First-principles data

HSE06 hybrid DFT predicts that BeSiP2 [I-42d, No. 122] has a calculated least direct gap of 1.87 eV.
HSE06 hybrid DFT predicts that Sr4Hf3O10 [I4/mmm] has a calculated least direct gap of 5.53 eV and a calculated band gap with spin-orbit coupling of 5.27 eV.
HSE06 hybrid DFT gives LiCaH3 [P63/mmc, No. 194] a calculated least direct gap of 4.07 eV.
HSE06 hybrid DFT predicts that rhombohedral Ba2BiTaO6 has a calculated least direct gap of 3.64 eV, a calculated band gap with spin-orbit coupling of 2.98 eV and a density of 8.05 g/cm³. Measurements on Ba2BiTaO6 (R-3) find a band gap of 3.2 eV (film, 40 nm, optical absorption).
r2SCAN meta-GGA predicts that ZnTa2O6 [P321, No. 150] has a calculated least direct gap of 3.85 eV. In experiments on ZnTa2O6 (Pbcn), the band gap is 4.36 eV.
HSE06 hybrid DFT gives BaSe2 [C2/c, No. 15] a calculated least direct gap of 1.72 eV.
r2SCAN+rVV10 gives Mg3CTe [Pm-3m] a calculated least direct gap of 1.16 eV.
vdW-DF-cx gives K2Sr2Te3 [R-3m, No. 166] a calculated least direct gap of 2.24 eV.